Calculated properties

formula & symmetry & functional & result & experimental value \\
\hline
F2 Li1 O1 V1 & C2/c, no. 15 & r2SCAN meta-GGA & largest spin moment on one atom 1.860 μB & - \\
strontium zirconium trioxide & Pnma, no. 62 & MACE-MPA-0 (machine-learned potential) & volume 14.4 Å³/atom & volume 13.79 Å³/atom (diffraction) \\